Ag$_{8}$GeS$_{6}$ (#33)
functional: LAK
calculated E$_{g}$^dir: 1.19 eV
expt.: band gap 1.39 eV (single crystal, photocurrent quantum yield spectra)

black orthorhombic cesium lead iodide
functional: PBE0
enthalpy of formation: -1.2 eV per atom
expt.: formation enthalpy -538.9 kJ/mol (solution calorimetry in DMSO)

LiGaSe2 (Pna21)
functional: r2SCAN+D3
volume: 23 Å^3/atom
expt.: volume 22.98 Å³/atom (diffraction)

BaPd(IO$_{3}$)$_{4}$ (#1)
functional: BLYP
calculated electronic band gap: 1.8 eV
expt.: band gap 1.97 eV (UV-vis diffuse reflectance)

cubic strontium chloride
functional: PBE+D3
highest zone-centre mode frequency (LO/TO splitting included): 226 cm⁻¹
Γ-point LO phonon wavenumber: 226 cm⁻¹
expt.: zone-centre LO phonon 228 cm⁻¹ (fluorite, F1u mode, infrared)

wurtz-stannite AgCd$_{2}$GaS$_{4}$
functional: vdW-DF2
a: 8.468 Å
lattice constant b: 7.161 Å
cell length c: 6.876 Å
expt.: a = 8.139, b = 6.939, c = 6.601 Å (293 K, diffraction, on the paper's own axes)

ilmenite sodium bismuthate (#148)
functional: r²SCAN
a: 5.586 Å
cell length c: 15.893 Å
expt.: a = 5.56, c = 16.02 Å (diffraction)

Sn2P2S6 (Pc)
functional: optB88-vdW
volume: 24 Å^3/atom
expt.: volume 22.86 Å³/atom (diffraction)

half-Heusler titanium cobalt antimonide
functional: OFR2
volume: 17 Å^3/atom

HgIn$_{2}$Te$_{4}$ (#121)
functional: PBEsol, Reuss's bound at 300 K, on the crystal relaxed again in that
K$_{0}$: 26 GPa
expt.: bulk modulus 29.9 GPa (defect stannite, single crystal, ultrasonic pulse superposition)

inverse spinel nickel ferrite (#74)
functional: GGA-PBE
a: 5.892 Å
cell length c: 8.287 Å

La2ZrS5 (Pnma)
functional: GGA-PBEsol
enthalpy of formation: -2.1 eV per atom

NbFeSb (F-43m)
functional: LDA
net magnetization: 0.0 μB/atom

alpha-niobium dioxide
functional: BLYP
volume: 12 Å^3/atom
expt.: volume 11.69 Å³/atom (diffraction)

chalcopyrite zinc tin arsenide
functional: MS2
volume: 25 Å^3/atom
expt.: volume 25.04 Å³/atom (diffraction)

ZnMn2O4 (I41/amd)
functional: BLYP
enthalpy of formation: -1.7 eV per atom
expt.: formation enthalpy -1337 kJ/mol, or -1.9796 eV/atom (hetaerolite, 298.15 K)

zinc blende copper(I) iodide
functional: revTPSS
enthalpy of formation: 0.0 eV per atom
expt.: formation enthalpy -67.78 kJ/mol (298 K)

Zr$_{2}$InC MAX phase
functional: vdW-DF3-opt2
a: 3.347 Å
cell length c: 14.982 Å
expt.: a = 3.349 Å (powder, X-ray diffraction)

1T-PtS2 (P-3m1)
functional: revPBE+D3
volume: 16 Å^3/atom
expt.: volume 18.26 Å³/atom (diffraction)

pyrochlore ytterbium titanate
functional: r²SCAN
polycrystalline Young's modulus E: 281 GPa
isotropic transverse contraction ratio: 0.278
C11: 373 GPa
C12: 129 GPa
C13: 129 GPa
C33: 373 GPa

beryllium hexaaluminate (#14)
functional: PBE0
calculated electronic band gap: 8.2 eV

zircon-type yttrium orthovanadate
functional: r²SCAN
atomization energy per atom: 6.65 eV per atom

CoF2 (P42/mnm)
functional: HSEsol
isotropic modulus of rigidity: 35.0 GPa
polycrystalline Young's modulus E: 95.9 GPa
isotropic transverse contraction ratio: 0.368
C11: 132 GPa
C12: 116 GPa
C13: 97.3 GPa
expt.: shear modulus 37.71 GPa (rutile, 298 K, Hill average from single-crystal elastic constants, ultrasonic pulse), Poisson's ratio 0.347 (rutile, 298 K, Hill average from single-crystal elastic constants, ultrasonic pulse)

orthorhombic BaZn$_{2}$As$_{2}$
functional: rev-vdW-DF2
enthalpy of formation: -0.7 eV per atom

rock-salt BaO (Fm-3m)
functional: PBE+D3
highest zone-centre mode frequency (LO/TO splitting included): 393 cm⁻¹
Γ-point LO phonon wavenumber: 393 cm⁻¹
expt.: zone-centre LO phonon 13.02 THz (rock salt, 300 K, inelastic neutron scattering)

LiAl(PO4)(OH) (P-1)
functional: BLYP
high-frequency dielectric constant ε$_{∞}$: 2.70

fluorite cadmium fluoride (#225)
functional: r2SCANh
remark: without LO-TO splitting
highest optical phonon frequency at Γ: 316 cm⁻¹
expt.: highest zone-centre phonon 315 cm⁻¹ (300 K, Raman scattering)

Cs2AgBiBr6 (Fm-3m)
functional: HSEsol
remark: without LO-TO splitting
highest optical phonon frequency at Γ: 181 cm⁻¹
expt.: highest zone-centre phonon 175 cm⁻¹ (single crystal, Raman spectroscopy at 532 nm)

CdCl2-type NiI2 (R-3m)
functional: MS2
remark: in its own antiferromagnetic order
net magnetization: 0.0 μB/atom

RbAg$_{2}$SbS$_{4}$ (#154)
functional: HSE
volume: 27 Å^3/atom
expt.: volume 26.49 Å³/atom (diffraction)

δ-aluminum oxyhydroxide (#31)
functional: PBE+D3
a: 2.845 Å
lattice constant b: 4.226 Å
cell length c: 4.730 Å
expt.: a = 2.83 Å (single crystal, 295 K, single-crystal X-ray diffraction, on the paper's own axes)

osmium diantimonide (#58)
functional: HSE06+D3
a: 5.880 Å
lattice constant b: 6.617 Å
cell length c: 3.149 Å
expt.: a = 5.912, c = 3.196 Å (on the paper's own axes)